r²SCAN gives NbSi2 (C222) a mass density of 5.66 g/cm³, a signed distance to the hull of all other phases (positive above) of 34 meV atom⁻¹, a crystal binding energy relative to isolated atoms of 5.76 eV per atom and a Fermi-level density of states of 0.33 per eV per atom. As measured, NbSi2 (hexagonal, P6222) has a density of 5.7 g/cm³ (298 K).
r²SCAN gives zinc-blende AlP a calculated direct band gap of 3.91 eV. In experiments on it, the smallest direct gap is 3.63 eV (zincblende, at zone centre, extrapolated to 0 K).
LDA gives orthorhombic CuGeO3 (compare: mixture) a LDA equilibrium volume of 11.37 Å^3/atom, a LDA formation energy of -1.409 eV per atom and a largest atomic magnetic moment in the local density approximation of 0.51 Bohr magnetons. In experiments on it, the volume is 11.98 Å³/atom (diffraction).
PBEsol predicts that Ga5N4Ti8 (P-6m2) has a calculated bandgap energy of 0.00 eV.
PBE0 predicts that AlO28Si8Y7 (P2) has an E_form of -3.32 eV per atom.
r²SCAN gives GeISbTe2 (R-3m) a mass density of 5.66 g/cm³, a signed distance to the hull of all other phases (positive above) of 35 meV atom⁻¹ and a crystal binding energy relative to isolated atoms of 2.60 eV per atom.
r²SCAN predicts that CMoN2Nb2 (Amm2) has a mean atomic volume of 10.7 Å^3/atom.
r2SCAN+rVV10 gives BaCdTe4Th (Ama2) a calculated bandgap energy of 1.80 eV.
DD-r2SCANH with spin-orbit coupling predicts that Ge2O9TiZn3 (P-3) has a calculated bandgap energy of 5.23 eV.
r2SCAN+rVV10 gives CsCl-type AsLa an E_form of -1.45 eV per atom. When AsLa (NaCl structure, Fm-3m) is measured, the formation enthalpy is -73 kcal/mol.
r²SCAN gives Nb4Ni14Te2Tl(001) surface (I4/mmm) (spin-paired calculation) a γ_surf of 0.22 J m⁻².
DD-RSH-CAM with spin-orbit coupling gives Ti2OsIr2Ge2 (F-43m) a calculated bandgap energy of 0.93 eV.
r2SCAN+U+rVV10 gives Ni3O15Se4 (Cmcm) a shear modulus μ of 25 GPa and an E of 67 GPa.
r2SCAN+rVV10 predicts that the (012) surface of RhPt2 (Immm) has a γ_surf of 2.42 J m⁻².
r2SCAN+rVV10 predicts that MnN2Ta (Cmcm) has a calculated bandgap energy of 0.00 eV.
r²SCAN gives CNd5Se4(10-1) surface (C2/m) a WF of 2.52 eV.